stannite SnMnCu₂S₄ (space group I4̄2m), uniaxial strain ∥ [100]: +1.5%
functional: r2SCAN+rVV10
net moment: 0.62 μB/atom
measured: unstrained SnMnCu2S4 (I-42m): saturation moment per atom 0.5875 μB (in a saturating field, 1.4 K, vibrating-sample magnetometry)

TaFeBa₂O₆ (space group P4/mmm)
functional: r²SCAN
net moment: 0.47 μB/atom

MgZn5P (space group P4/mmm)
functional: PET-OMat-S (machine-learned potential)
shear modulus (Hill average): 15.86 GPa
Young's modulus (Hill average): 43.71 GPa
elastic constant C11: 81.84 GPa
elastic constant C12: 46.23 GPa
elastic constant C13: 46.20 GPa
elastic constant C33: 97.88 GPa

HfMgSi₂O₇ (space group C2), (010) plane strained biaxially by +2.4%, remaining dimensions unchanged
functional: GGA-PBEsol
hole mass (harmonic mean over directions): 2.598 m_e

Mo₃C₂ (space group Pnma)
functional: r²SCAN
calculated band gap: 0.00 eV
measured: Mo3C2 (complex hexagonal, P63/mmc): band gap 0 eV (a metal, no gap)

BaS₂ (space group C2/c), [100], [010] shear strain component = +6.75%
functional: HSE06
calculated band gap: 2.42 eV
measured: BaS2 (C2/c): band gap 2.72 eV (nanostructure, diffuse reflectance)

Ti2Si3C5 (space group R3m)
functional: GGA-PBEsol
hole mass (harmonic mean over directions): 1.463 m_e
shear modulus (Hill average): 77.08 GPa
Young's modulus (Hill average): 204.5 GPa
elastic constant C11: 369.6 GPa
elastic constant C12: 114.9 GPa

GeSi₅N₈ (space group I4̄), under biaxial strain of -2% in the (110) plane
functional: r²SCAN
mean in-plane stress, positive in tension: -12.21 GPa